r2SCAN+rVV10 run on Hf₂Ag₅F₁₃ (space group P1̄, No. 2) finished: shear modulus = 21 GPa, modulus of elasticity in tension = 57 GPa
r²SCAN run on Ti₁₈Li₈N₂₇ (space group P3̄1m, No. 162) finished: shear modulus = 101 GPa, modulus of elasticity in tension = 250 GPa
r²SCAN run on AlZrSi (space group Cmcm, No. 63) finished: shear modulus = 75 GPa, modulus of elasticity in tension = 184 GPa
r²SCAN run on YSbO₃ (space group P2₁/c, No. 14) finished: shear modulus = 24 GPa, modulus of elasticity in tension = 57 GPa
r²SCAN run on AlBe₂Si₂N₅ (space group P2₁, No. 4) finished: shear modulus = 168 GPa, modulus of elasticity in tension = 404 GPa
r²SCAN run on Mn₂ZnO₃ (space group C2/m, No. 12) finished: shear modulus = 62 GPa, modulus of elasticity in tension = 167 GPa
r²SCAN run on Hf₅Ca₃C₅O₃ (space group P4/nmm, No. 129) finished: shear modulus = 139 GPa, modulus of elasticity in tension = 332 GPa
r²SCAN run on Ba2SF2 (space group P-3m1) finished: shear modulus = 25 GPa, modulus of elasticity in tension = 64 GPa
r²SCAN run on Zr3N4 (space group Pnma) finished: shear modulus = 97 GPa, modulus of elasticity in tension = 250 GPa [experiment: Zr3N4 (Pnma): Young's modulus 171.5 GPa (film, mean of five paired hardness and modulus readings)]
r²SCAN run on HfSc₂CdSr₂Ba₂O₈Te₂ (space group I4̄m2, No. 119) finished: shear modulus = 51 GPa, modulus of elasticity in tension = 129 GPa
r2SCAN+rVV10 run on RhMgSb (space group Pnma, No. 62) finished: shear modulus = 31 GPa, modulus of elasticity in tension = 85 GPa
r²SCAN run on Y3Pd20Ge6 (space group Fm-3m) finished: shear modulus = 37 GPa, modulus of elasticity in tension = 102 GPa
r2SCAN+rVV10 run on ordered In₀.₇₅Ga₀.₂₅N (space group Cm, No. 8) finished: shear modulus = 64 GPa, modulus of elasticity in tension = 169 GPa
r2SCAN+U run on CrSb₂O₆ (space group P3̄, No. 147) finished: shear modulus = 88 GPa, modulus of elasticity in tension = 226 GPa
r2SCAN+rVV10 run on SnMnTe₂ (space group R3̄m, No. 166) finished: shear modulus = 27 GPa, modulus of elasticity in tension = 68 GPa
GGA-PBEsol run on Ag₂Pt₃P (space group P4₃32, No. 212) finished: shear modulus = 51 GPa, modulus of elasticity in tension = 140 GPa
r²SCAN run on ReAgCa₂O₆ (space group P2₁/c, No. 14) finished: shear modulus = 34 GPa, modulus of elasticity in tension = 91 GPa
r²SCAN run on ZnNiCe (space group P6̄2m, No. 189) finished: shear modulus = 32 GPa, modulus of elasticity in tension = 85 GPa
r²SCAN run on MnZnO₂ (space group Pna2₁, No. 33) finished: shear modulus = 30 GPa, modulus of elasticity in tension = 84 GPa
r²SCAN run on CaSmNi2Ga2 (space group P4mm) finished: shear modulus = 34 GPa, modulus of elasticity in tension = 86 GPa
r²SCAN run on BiAlRu₃Ti₃Na (space group I4̄m2, No. 119) finished: shear modulus = 45 GPa, modulus of elasticity in tension = 114 GPa
r²SCAN run on Ga₃CuNi₂Y₆Lu₆Ge₆ (space group Pm, No. 6) finished: shear modulus = 46 GPa, modulus of elasticity in tension = 115 GPa
r²SCAN run on TcRe₄C₃ (space group P6̄m2, No. 187) finished: shear modulus = 270 GPa, modulus of elasticity in tension = 667 GPa
r²SCAN run on CoYGeO₅ (space group Pbam, No. 55) finished: shear modulus = 101 GPa, modulus of elasticity in tension = 260 GPa
r2SCAN+rVV10 run on AgYTe₂ (space group P3m1, No. 156) finished: shear modulus = 13 GPa, modulus of elasticity in tension = 35 GPa
r²SCAN run on BaSc31S32 (space group P4/mmm) finished: shear modulus = 56 GPa, modulus of elasticity in tension = 142 GPa
r²SCAN run on BaHfB₂O₆ (space group R3̄, No. 148) finished: shear modulus = 43 GPa, modulus of elasticity in tension = 113 GPa
r²SCAN run on Na₃Ge₃TaSi₂O₁₄ (space group P1, No. 1) finished: shear modulus = 47 GPa, modulus of elasticity in tension = 117 GPa
r²SCAN run on ordered W₀.₅Mo₀.₅O₃ (space group P2₁, No. 4) finished: shear modulus = 38 GPa, modulus of elasticity in tension = 84 GPa
r2SCAN+U run on Ca7Fe8BTe8O48 (space group P1) finished: shear modulus = 43 GPa, modulus of elasticity in tension = 112 GPa
r²SCAN run on Sn₄Nb₆Hf₄MgC₈ (space group P2/m, No. 10) finished: shear modulus = 77 GPa, modulus of elasticity in tension = 195 GPa
r²SCAN run on BiInSn2O8 (space group Immm) finished: shear modulus = 79 GPa, modulus of elasticity in tension = 206 GPa